{"formula": "CaCd2Sb2", "sg": "P-3m1", "case": "at 4 GPa", "lab value": "CaCd2Sb2 (P-3m1) at ambient pressure: volume 28.44 Å³/atom (diffraction)", "xc": "r2SCAN meta-GGA", "average volume per atom [Å^3/atom]": 26.8}
{"formula": "Pd2Si3", "sg": "P63/mmc", "xc": "AM05", "average volume per atom [Å^3/atom]": 15.5}
{"formula": "Y2CuAgSn", "sg": "Amm2", "case": "at 4 GPa", "xc": "PET-OMAD-S (machine-learned potential)", "average volume per atom [Å^3/atom]": 20.5}
{"formula": "tetragonal BaCu₃In", "sg": "#107", "xc": "DFT (PBEsol)", "average volume per atom [Å^3/atom]": 20.6}
{"formula": "orthorhombic AlNiW₂", "sg": "#25", "xc": "r2SCAN+rVV10", "average volume per atom [Å^3/atom]": 14.2}
{"formula": "tetragonal As₂BaCu₂", "sg": "#123", "xc": "DFT (PBEsol)", "average volume per atom [Å^3/atom]": 20.1}
{"formula": "Ru3IrGa4", "sg": "Im-3m", "xc": "PET-OMAD-S (machine-learned potential)", "average volume per atom [Å^3/atom]": 13.4}
{"formula": "monoclinic Cu₂Ir", "sg": "#12", "xc": "DFT (PBEsol)", "average volume per atom [Å^3/atom]": 12.4}